Calculated properties

As measured, BeGeN2 (Pmc21) has a band gap of 4.9 eV (powder, diffuse reflectance). G0W0 with spin-orbit coupling gives orthorhombic BeGeN2 (No. 33) a theoretical band gap of 5.60 eV.

BSE on r²SCAN predicts that Al4TiO8 (C2/m) has a linear dichroism of the O K edge of 1.13 Mb and a depth of the O K edge's first peak under the conduction band by the Bethe-Salpeter equation of -4.4 eV.

Boltzmann equation in the hybrid HSE06 predicts that trigonal SrBi2O6 (No. 162) has a share of the lattice thermal conductivity that is tunnelling between modes at 300 K by the Boltzmann equation in HSE06 of 2.63 %, a ratio of the best direction's lattice thermal conductivity to the worst's at 300 K by the Boltzmann equation in HSE06 of 2.19, a lattice thermal conductivity in its worst direction at 300 K by the Boltzmann equation in HSE06 of 3.51 W/(m K), a mean width of the phonons, as a share of their frequency, at 300 K by the Boltzmann equation in HSE06 of 1.39 %, a mean lattice thermal conductivity at 300 K by the Boltzmann equation in HSE06 of 6.30 W/(m K) and a mean lattice thermal conductivity in HSE06 at 300 K in grains of 20 nm of 2.45 W/(m K).

Boltzmann equation in r²SCAN, with Mg's mass set to 65.4 predicts that ilmenite-type magnesium metastannate (No. 148) (temperature: 300, mass of: Mg, mass: 65.4) has a share of the lattice thermal conductivity that is tunnelling between modes at 300 K by the Boltzmann equation in r2SCAN, with one element's mass changed of 2.04 %, a share of the heat-carrying phonons' scattering that is by four-phonon collisions at 300 K by the Boltzmann equation in r2SCAN, with one element's mass changed of 4.1 %, a free path beyond which half of the heat is carried at 300 K by the Boltzmann equation in r2SCAN, with one element's mass changed of 98.1 nm, a lattice thermal conductivity along a at 300 K by the Boltzmann equation in r2SCAN, with one element's mass changed of 12.77 W/(m K), a lattice thermal conductivity along b at 300 K by the Boltzmann equation in r2SCAN, with one element's mass changed of 12.77 W/(m K) and a lattice thermal conductivity along c at 300 K by the Boltzmann equation in r2SCAN, with one element's mass changed of 11.88 W/(m K).

HSE06 predicts that orthorhombic Hg2BeTe3 (No. 36) has a theoretical least direct gap of 1.16 eV.

PET-OMATPES scaled to r²SCAN, in a cluster expansion on structures that the potential relaxed and DFT didn't predicts that Y2RuGe2 (C2/m) (pair: Ge Ru) (remark: or higher) has a disordering temperature by a learned potential's cluster expansion, scaled to DFT of 4000 K and a temperature of full disorder by a learned potential's cluster expansion, scaled to DFT of 4000 K.

r²SCAN+rVV10 predicts that rhombohedral ScIn3S6 (No. 146) has a formation energy of -1.10 eV/atom.

r²SCAN gives orthorhombic FeCoB(103) surface (No. 69) a work function of 4.73 eV.

r²SCAN+rVV10 gives rhombohedral barium zirconium borate (BaZr(BO3)2) (No. 167) a bulk modulus of 102 GPa.

r²SCAN predicts that the (105) surface of ThTc2Si2 (I4/mmm) has a work function of 3.78 eV.

Meep, on r²SCAN predicts that trigonal La2GdO3 (No. 164) has a wire-grid extinction ratio at 365 nm of 6.0 dB and a wire-grid transmittance at 365 nm of 50 %.

strained cells' levels (r²SCAN, without spin-orbit coupling) gives monoclinic GeSi2Se6 (No. 15) a holes' deformation potential of 1.4 eV.

r²SCAN+rVV10 predicts that monoclinic TeSO4(11-1) surface (No. 9) has a surface energy of 0.53 J/m2.

r²SCAN gives rhombohedral MgNiGe2O6(10-17) surface (No. 146) a surface energy of 1.29 J/m2.

r²SCAN gives LiZn2GaS4 (I-42m) a formation energy of -1.09 eV/atom.

r²SCAN+rVV10 gives cubic MgPt7 (No. 225) a bulk modulus of 252 GPa.